[HSE06@PBE] Nowotny–Juza LiZnP, +2.25% uniaxial strain along [110], other dimensions held: computed band gap Eg = 1.9 eV [experiment: unstrained LiZnP (F-43m): band gap = 2.12 eV (95 K)]
[PBE0@PBE] Pb3ZrO5 in I4/mcm, at 3 GPa: computed band gap Eg = 3.1 eV
[r2SCAN] AuCuO in Cmme, at 1.5 GPa: computed band gap Eg = 0.5 eV
[PBEsol] Ti4Hf2C5 in R-3m: computed band gap Eg = 0.0 eV
[LDA] Nb5As4 in I4/m: computed band gap Eg = 0.0 eV
[HSE06@PBE] Cd2SnZnO4 in Amm2, at 6 GPa: computed band gap Eg = 0.8 eV
[PBE+rVV10L] TaSnS3Se in P3m1: computed band gap Eg = 0.0 eV
[PBEsol] Cu5CoSn2 in Pmm2, at 5 GPa: computed band gap Eg = 0.0 eV
[revTPSS] marcasite-type RuSb2 in Pnnm: computed band gap Eg = 0.0 eV [experiment: band gap = 0.29 eV (marcasite, single crystal, electrical resistivity)]
[r2SCAN] Zn2AsBr in R3m, +1.5% shear strain between [0001] and [1-100]: computed band gap Eg = 0.0 eV
[PBE] GaAlSb2 in R3m, at 0.5 GPa: computed band gap Eg = 0.2 eV
[LAK] Au3AgIn in P3m1, -1% biaxial strain in the (0001) plane: computed band gap Eg = 0.0 eV
[HSE06@PBE] ZrSiC2 in P3m1, P3m1 order with 25% unlike pairs: computed band gap Eg = 1.0 eV
[LDA] Cu2NiPbS4 in I-4: computed band gap Eg = 0.0 eV
[rev-vdW-DF2] Bi4GeTe7 in P-3m1: computed band gap Eg = 0.4 eV [experiment: band gap = 0.21 eV (electrical resistivity)]
[HSE06@PBE] rock-salt BaSe in Fm-3m: computed band gap Eg = 2.8 eV [experiment: band gap = 3.7 eV]
[PBEsol] AuGaTe2 in I41/amd: computed band gap Eg = 0.0 eV
[LDA (VWN)] Pt2SSeTe2 in Pm, +2% biaxial strain in the (001) plane: computed band gap Eg = 0.0 eV
[HSE06@PBE] GeSiO4 in P21, +0.75% biaxial strain in the (001) plane: computed band gap Eg = 5.9 eV
[WC] zinc-blende AlSb: computed band gap Eg = 1.2 eV [experiment: band gap = 1.58 eV (zincblende, 300 K)]
[HSE06@PBE] In3Ga2AlP6 in P3m1: computed band gap Eg = 1.6 eV
[B3LYP] BaCaHf2O6 in P4/mmm, on the lattice of SrCaHf2O6: computed band gap Eg = 5.6 eV
[optB88-vdW] Hf3NbO8 in P-4m2: computed band gap Eg = 0.0 eV
[GW (G0W0 from PBE)] KH in Fm-3m: computed band gap Eg = 6.0 eV
[PBE+D3] SnSi5C6 in P3m1, +2.25% biaxial strain in the (0001) plane, other dimensions held: computed band gap Eg = 1.0 eV
[PBEsol0] In2GeSiO7 in Cm: computed band gap Eg = 4.6 eV
[SCAN] CuAu-ordered InGaSb2, -1% uniaxial strain along [110]: computed band gap Eg = 0.0 eV [experiment: unstrained Ga0.5In0.5Sb (alloy, F-43m): band gap = 0.34 eV]
[PBE] BeMgO2 in P3m1: computed band gap Eg = 3.9 eV
[LDA] SnGeTe2, two-dimensional crystal, +4% biaxial strain in its plane: computed band gap Eg = 0.9 eV
[PBEsol] Ce3Sn in Pm-3m: computed band gap Eg = 0.0 eV [experiment: band gap = 0 eV (a metal, no gap)]
[r2SCAN] NbTiWSi6 in P2: computed band gap Eg = 0.0 eV
[r2SCAN+rVV10] Ge4Se3Te in Pm, -2% biaxial strain in the (001) plane: computed band gap Eg = 0.3 eV